Crystal	Space group	System	measured	Theory	Remark	Result
LaNbO6Sr2	Pmm2, orthorhombic	+3% (001) biaxial strain	-	PET-OMat-S (machine-learned potential)	-	energy relative to the unstrained structure 8.981 meV/atom; mean biaxial stress (tension positive) 2.448 GPa
clinoenstatite (magnesium metasilicate)	-	+1.6% (010) biaxial strain	MgSiO3 (P21/c): a = 9.604, b = 8.81, c = 5.175 Å (293 K, powder X-ray diffraction, on the paper's own axes); unstrained MgSiO3 (monoclinic pyroxene (clinoenstatite), P21/c): density = 3.192 g/cm³	DFT (r2SCAN)	-	unit-cell edge length a 9.525 Å; lattice constant b 8.709 Å; lattice constant c 5.248 Å; ρ 3.147 g cm⁻³; mean nearest-neighbor separation 1.698 Å; minimum distance from O to its nearest neighbors 1.592 Å
ordered SnGeTe2.25S0.75	P1, triclinic	under uniaxial strain of -1.5% in the [100] direction	-	rVV10	-	energy relative to the unstrained structure 0.876 meV/atom; σ_uniaxial (tensile > 0) -0.586 GPa
ordered PbZr0.5Ti0.5O3	Amm2, orthorhombic	-0.75% (001) biaxial strain	-	DFT-PBE	-	unit-cell edge length a 3.983 Å; lattice constant b 7.946 Å; ρ 7.393 g cm⁻³; mean nearest-neighbor separation 2.031 Å; minimum distance from Pb to its nearest neighbors 2.449 Å; longest Pb–neighbour distance in the first coordination sphere 3.018 Å
ordered GaSb0.5As0.5	P3m1, trigonal	-	-	PBE+D3(BJ)	-	enthalpy of formation -0.16 eV atom⁻¹
Cs3LaBr6	Fm-3m	on the lattice of Cs3YBr6	-	DFT (r2SCAN)	-	electron band mass 0.44 m0
wurtzite BeTe	P63mc	+1.5% biaxial strain in the (0001) plane, other dimensions held	unstrained BeTe (zinc blende, F-43m): smallest direct gap = 4.1 eV (300 K, optical reflection)	DFT-PBE	-	calculated lowest direct bandgap 2.583 eV
Cr4O8PdZn	F-43m, cubic	-	-	PBE+U	-	net magnetic moment μ 0.71 μB/atom
rutile titania	P42/mnm, tetragonal	under uniaxial strain of -2.4% in the [001] direction	-	PET-OMat-S (machine-learned potential)	-	energy relative to the unstrained structure 7.296 meV/atom; σ_uniaxial (tensile > 0) -9.303 GPa
AuZn	P63/mmc, hexagonal	-	-	PBE+SOC	-	electronic density of states near the Fermi level (within about 0.2 eV) 0.253 states/eV per atom
tantalum phosphide	I41md, tetragonal	-	bulk modulus = 225 GPa (synchrotron XRD in a diamond anvil cell)	DFT-PBEsol	-	bulk elastic modulus 220 GPa
marcasite-type chromium diantimonide	-	-	ordered moment = 1.94 μB (for Cr, by neutron diffraction)	DFT-PBE	-	electronic density of states near the Fermi level (within about 0.2 eV) 0.541 states/eV per atom; spin polarization near the Fermi level -92.44 %; largest local spin magnetic moment μ_spin 1.896 μB
CuIr	P-6m2, hexagonal	at the lattice parameters of CoCu	-	DFT-PBEsol	-	mean nearest-neighbor separation 2.457 Å; average distance from the Ir site to its 12 nearest neighbors 2.489 Å
BaNiS2	P4/nmm, tetragonal	under uniaxial strain of -1% in the [110] direction	-	DFT-PBEsol	-	average transverse strain 0.187 %
GeIn2O7Sn	Cm, monoclinic	-	-	MACE-MPA-0 (machine-learned potential)	without LO-TO splitting	maximum zone-center phonon frequency (no LO-TO splitting) 844 1/cm
titanium(III) fluoride	-	free-standing 2D crystal, strained -2% along both in-plane axes	-	WC	-	E_vac − EF 4.66 eV